- Rh8W [I4/mmm, #139]: PBEsol computed energy gap 0.0 eV
- PdNb [P4/mmm, #123], (110) facet, slab thickness = 5.9 Å: LDA computed energy gap 0.0 eV
- Cd3Al2GaAs3Se3 [Cm]: HSE12 computed energy gap 2.0 eV
- 1T-PdS2 [P-3m1]: HSE03 computed energy gap 0.0 eV [experiment: PdS2 (Pbca): band gap = 0.8 eV (powder, upper end of quoted experimental range 0.7-0.8 eV)]
- GaNaK2As2, (010) surface slab, thickness: approx. 7 Å: TASK (remark: doubtful: the cell, or its vacuum, may be too small for this result) computed energy gap 1.6 eV
- GaAlAg2SSe3 [P1, #1]: WC computed energy gap 1.1 eV
- SiSn [Fmmm], (001) surface, 5.5 Å film, hydrogen-capped: r²SCAN+SOC computed energy gap 1.1 eV
- V4Ca3Sr3O14 [Cmmm, #65]: PBEsol+DMFT computed energy gap 0.0 eV